Simulation summary

Q: What does TASK give for GeSb3Zr2 (space group #115)?
A: The density of states within about 0.2 eV of the Fermi level is 0.298 states/eV per atom.

Task: estimate the OFR2 result for Fe3Ga3Mn2 (space group #47) (remark: doubtful: it includes the strain energy of another functional's geometry).
Answer: formation energy -0.13 eV per atom

Q: What does rVV10 give for Hg4S4SnTe (space group #160)?
A: The calculated band gap is 0.00 eV.

Task: estimate the EAM (force field) result for MoPd4 (space group #166).
Answer: volume 15.3 Å³ per atom

Task: estimate the LDA result for ordered BaTe0.75S0.25 (space group #221).
Answer: calculated smallest direct gap 1.547 eV

Task: estimate the HSE06 result for MgO3Sn2 (space group #31).
Answer: electron effective mass 0.45 electron masses

Q: What does PBEsol+DMFT give for FeNTi (space group #129)?
A: The largest lasting moment of a d shell in the paramagnet is 1.551 μB, the largest instantaneous moment of a d shell is 2.208 μB and the mass enhancement of the quasiparticles is 4.063.

Q: What does LDA give for Cr4Al (space group I4/m)?
A: The density of states within about 0.2 eV of the Fermi level is 0.656 states/eV per atom.

Task: estimate the EAM (force field) result for Co3Cu4Pt (space group #10) (biaxially strained by -1.6% in the (001) plane).
Answer: energy relative to the unstrained cell 2.694 meV/atom and mean in-plane stress, positive in tension -2.411 GPa

Q: What does PBEsol+DMFT give for Co3Si (space group #194) (uniaxially strained by -3% along [1-100])?
A: The largest lasting moment of a d shell in the paramagnet is 0.288 μB, the largest instantaneous moment of a d shell is 1.436 μB and the mass enhancement of the quasiparticles is 1.526.

Q: What does PET-OMat-S (machine-learned potential) give for Hg6S2SeTe3 (space group #156)?
A: The formation energy is -0.12 eV per atom.

Q: What does TPSS give for Sc2CoNiZn2 (space group Pmna) (remark: doubtful: it includes the strain energy of another functional's geometry)?
A: The energy relative to the Pmma order is -1.021 meV/atom.

Q: What does SevenNet-l3i5 (machine-learned potential) give for Ir2P2Y (space group #129)?
A: The formation energy is -1.01 eV per atom.

Task: estimate the r2SCAN result for AuCu5Ge2Mg8 (space group #12).
Answer: density of states within about 0.4 eV of the Fermi level 0.267 states/eV per atom

Q: What does PBEsol give for AgAuK2S2 (space group #187) (P-6m2 configuration, 50% heteroatomic pairs)?
A: The density is 5.096 g/cm³, the mean distance to the nearest neighbour is 2.756 Å, the lattice constant a is 8.531 Å and the lattice constant c is 9.246 Å.

Task: estimate the r2SCAN result for chromium (space group #229) (biaxially strained by +0.5% in the (001) plane).
Answer: density 7.645 g/cm³, mean distance to the nearest neighbour 2.448 Å, shortest distance from Cr to its first shell of neighbours 2.448 Å, longest distance from Cr to its first shell of neighbours 2.448 Å and strain normal to the (001) plane -0.287 %
When unstrained Cr (bcc, Im-3m) is measured, the density is 7.1 g/cm³ (293 K).

Task: estimate the TM result for CoPt7 (space group #225) (remark: doubtful: it includes the strain energy of another functional's geometry).
Answer: formation energy -0.04 eV per atom

Q: What does r2SCAN give for RhSn (space group #62) (biaxially strained by +2.4% in the (100) plane)?
A: The volume is 19.3 Å³ per atom.
Measurements on unstrained RhSn (P213) find a volume of 16.92 Å³/atom (diffraction).

Q: What does PBEsol give for cubic zinc peroxide (uniaxially strained by -1.5% along [111])?
A: The energy relative to the unstrained cell is 1.308 meV/atom and the uniaxial stress, positive in tension is -2.638 GPa.

Q: What does r2SCAN give for Se4SnTl2Zn (space group #121)?
A: The bulk modulus is 29 GPa.

Task: estimate the PET-OMat-S+D3(BJ) (machine-learned potential) result for ordered Ta1.5Nb0.5O5 (space group #1) (+3% uniaxial deformation along [100], cell otherwise fixed).
Answer: energy relative to the unstrained cell 6.997 meV/atom and uniaxial stress, positive in tension 6.005 GPa

Task: estimate the HSE06 result for HgMn5S4Se2 (space group #156) (same cell size and shape as Cd5HgS4Se2).
Answer: magnetic moment 2.08 μB per atom

Q: What does HSE06 give for C2FeO6Pb (space group #166) (remark: doubtful: it includes the strain energy of another functional's geometry)?
A: The formation energy is -1.46 eV per atom.

Q: What does MACE-MPA-0 (machine-learned potential) give for Ba2HIO (space group #2) (P-1 configuration, 57% heteroatomic pairs)?
A: The transverse speed of sound in a polycrystal is 1.546 km/s and the elastic Debye temperature is 164.0 K.

Q: What does PBEsol give for HgPb3S3Se (space group #47)?
A: The formation energy is -0.39 eV per atom.

Task: estimate the vdW-DF2 result for GeIr (space group #216).
Answer: bulk modulus 96 GPa

Q: What does r2SCAN give for CdHg4SeTe4 (space group #44)?
A: The formation energy is -0.29 eV per atom.

Q: What does vdW-DF-C09 give for Mg2Cd2S3Te (space group R3m)?
A: The formation energy is -0.97 eV per atom.

Task: estimate the HSE03 result for Ti4W5 (space group #164) (+2% (10-10) biaxial strain, out-of-plane dimension fixed).
Answer: density of states within about 0.2 eV of the Fermi level 1.023 states/eV per atom, energy relative to the unstrained cell 17.30 meV/atom and mean in-plane stress, positive in tension 8.208 GPa

Task: estimate the vdW-DF2 result for GeNSr2Zn (space group #11).
Answer: density of states within about 0.2 eV of the Fermi level 0.570 states/eV per atom

Task: estimate the r2SCAN result for Ca2MnO3 (space group #71) (remark: doubtful: it includes the strain energy of another functional's geometry).
Answer: formation energy -2.78 eV per atom

Q: What does LDA give for Cu6SiO8 (space group F-43m)?
A: The magnetic moment is 0.00 μB per atom.